Simulation summary

calcium indium oxide (Ca$_{6}$In$_{2}$O) (Fm-3m) (+2% biaxial strain parallel to (110)) was studied in HSE06, where its atomic volume equals 28.7 A^3/atom.
H8Co3P2O12 (P21/c) was studied in r²SCAN+rVV10, where its atomic volume equals 8.5 A^3/atom.
intermetallic RuFeCoGa (F-43m) was studied in r2SCAN, where its atomic volume equals 12.5 A^3/atom.
antiferrodistortive STO (-3% biaxial strain parallel to (001)) was studied in LDA, where its atomic volume equals 11.1 A^3/atom. As measured, unstrained SrTiO3 (I4/mcm) has a volume of 11.84 Å³/atom (diffraction).
Within AM05, KO3Br (P21/m) is found to have an atomic volume of 19.1 A^3/atom. Experimentally, KO3Br (R3m) has a volume of 16.95 Å³/atom (diffraction).
Within rVV10, C$_{4}$H$_{2}$N$_{4}$S$_{4}$ (C2/c) (under 1.5 GPa pressure) is found to have an atomic volume of 13.1 A^3/atom. Experiment gives C4H2N4S4 (C2/c) at ambient pressure a volume of 15.05 Å³/atom (291 K, diffraction).
Within rev-vdW-DF2, As4 Ge1 S1 Te6 (P-3m1) (+1% biaxial strain parallel to (0001)) is found to have an atomic volume of 27.0 A^3/atom.
Cd4ZnS5 (R3m) was studied in Stillinger-Weber (force field), where its atomic volume equals 23.7 A^3/atom.